First-principles data

Calculations on bismuth oxyselenide (Bi₂O₂Se) [I4/mmm, tetragonal] with GGA-PBEsol yield a density of 9.64 g cm⁻³.

In experiments on As2CuY (P4/nmm), the volume is 18.67 Å³/atom (293 K, diffraction). Calculations on As₂CuY [P4/nmm, tetragonal] with r²SCAN yield a cell volume per atom of 19 Å³ per atom.

Calculations on the CaPtSr(331) surface [F4̄3m, cubic] with GGA-PBE yield an E_surf of 0.6 J m⁻².

When AuSr (P21/m) is measured, the volume is 29.10 Å³/atom (diffraction). With GGA-PBE, we obtain for AuSr [Cmcm, orthorhombic] a cell volume per atom of 30 Å³ per atom.

Calculations on LaEuSb [I4/mmm] with r²SCAN+rVV10 yield a maximum atomic magnetic moment μ_max of 7.16 μ_B, a saturation magnetisation μ_0M_s of 1.04 T, an abs((N_↑ − N_↓)/(N_↑ + N_↓)) at E_F of 57 % and a FM stabilisation energy against the most favourable competing order of 51 meV per magnetic atom.

Calculations on Al₄CaNiSi₂ [P3̄m1, trigonal] with r²SCAN yield a density of 2.90 g cm⁻³, an atomization energy per atom of 4.18 eV atom⁻¹ and a total DOS at the Fermi energy of 0.303 per eV per atom.

Calculations on CaBeF4 [I41/amd] with r²SCAN yield a cell volume per atom of 12 Å³ per atom.

With golden rule on k·p from HSE with spin-orbit coupling, exact exchange interpolated by composition, we obtain for GaIn3As4 at −2% strain a radiative B coefficient of 0.957 10⁻¹⁰ cm³/s.

With HSE, we obtain for NaAs4O6Cl [P6/mmm] a theoretical bandgap of 4.5 eV.

Measurements on BaSe2 (C2/c) find a volume of 33.10 Å³/atom (diffraction). Calculations on barium diselenide (BaSe₂) [C2/c, monoclinic] with r²SCAN+rVV10 yield a cell volume per atom of 33 Å³ per atom.

With r²SCAN+rVV10, we obtain for Ba2Ru3ZnP4 [P42/mcm] a cell volume per atom of 20 Å³ per atom.

With r²SCAN, we obtain for RuTa₈Th [P4/nmm, tetragonal] (treated as non-magnetic) a density of 15.56 g cm⁻³, an atomization energy per atom of 7.65 eV atom⁻¹ and a total DOS at the Fermi energy of 1.127 per eV per atom.

With VASP (LDA), we obtain for the Ge knock-out event in GaAs at −1% lattice strain a displacement energy E_d of 9.02 eV, a Frenkel defect energy of 4.39 eV, a return barrier of 0.826 eV and a defect-pair relaxation volume of -3.67 Å³.

With vdW-DF3-opt2, we obtain for Sc2PI2 [R-3m] a density of 4.76 g cm⁻³, a ΔE vs. competing phases of -66 meV/atom and a total DOS at the Fermi energy of 0.34 per eV per atom.

Calculations on cubic perovskite cesium magnesium fluoride with r²SCAN yield a magnetization M of 0.0 Bohr magnetons per atom.

With BEEF-vdW, we obtain for 2H-YCuO2 [P63/mmc] a magnetization M of 0.0 Bohr magnetons per atom.

With r²SCAN, we obtain for Ga₅OsTi₃ [P6̄2m, hexagonal] a density of 7.98 g cm⁻³, a ΔE vs. competing phases of 92 meV/atom, an atomization energy per atom of 4.47 eV atom⁻¹ and a total DOS at the Fermi energy of 0.30 per eV per atom.

With HSE (33% exact exchange) with charged-cell correction, we obtain for GaAs grown at 1000 °C (anion share 0.72) with Mg at a doping level of 10^19.8 cm⁻³ an acceptor ionization energy E_A of 0.0209 eV.

With GGA-PBE, we obtain for As₄RbTh₃ [R3̄m, rhombohedral] an E_f of -1.2 eV atom⁻¹.

Calculations on ZnO grown at 1000 °C (anion share 0.94) with Li at a doping level of 10^15.4 cm⁻³ with our DFT code (r²SCAN) yield a Fermi energy at room temperature of 0.275 eV, a base-10 logarithm of the equilibrium solubility in cm⁻³ of 20.88 and a supersaturation Δμ of -1.94 eV.

With HSE, we obtain for La3CuTiS7 [P63] a theoretical min. direct gap of 2.64 eV.

Calculations on Pt (substrate)/Co₃/Ag₁ (cap) strained by −0.8% with GGA-PBEsol yield a strain energy of the magnetic and capping layers of 2.33 J m⁻².

With r²SCAN+rVV10, we obtain for the B₃Cu₂I₂N₃(0001) surface [P321, trigonal] (alternative slab cut) an E_surf of 0.3 J m⁻².

With r²SCAN+rVV10, we obtain for Tl2Mg2Te3 [R-3m] a theoretical bandgap of 0.0 eV.

As measured, ZrNiSn (F-43m) has a volume of 18.91 Å³/atom (diffraction). Calculations on zirconium nickel tin half-Heusler with r²SCAN yield a cell volume per atom of 19 Å³ per atom.

Calculations on a 7 µm thick, 1×10¹⁶ cm⁻³ doped wurtzite Al₂GaInN₄ drift region with GGA-PBEsol yield a formation enthalpy from the binaries of 67.5 meV/atom.

Calculations on Al₂HNb₂Si₂ [P1, triclinic] with r²SCAN yield a magnetization M of 0.0 Bohr magnetons per atom.

Calculations on CCd₂NaTi₂ [P3̄m1, trigonal] with r²SCAN yield an E_f of -0.4 eV atom⁻¹.

Calculations on the cation-first AlP/Si₃Ge interface with Si₃Ge under +1% strain with our DFT code (LDA) (remark: positive if it keeps its carrier in the second material) yield a VBO of 1.20 eV and a conduction-band offset ΔE_c of -0.159 eV.

With VASP (HSE06), we obtain for NV (charge state −1, side C ×2, back Sn) in zinc-blende SiC under an applied strain of (+2, +0.6, 0)% an axial zero-field splitting (ZFS) constant D of 365.3 MHz, a transverse anisotropy parameter E of 1240 MHz and an a_iso(¹³C) at C1 of 65.0 MHz.

With r²SCAN, we obtain for Sr3Sn4Se7 [P1] an E_f of -1.2 eV atom⁻¹.

With VASP (r²SCAN), we obtain for GaP doped with 1 × 10¹⁷ cm⁻³ cadmium at a strain of +0.5% an impurity ionization energy of 66.1 meV, a square root of the mean-square radius of 1.82 nm and a freeze-out temperature T_f of 210 K.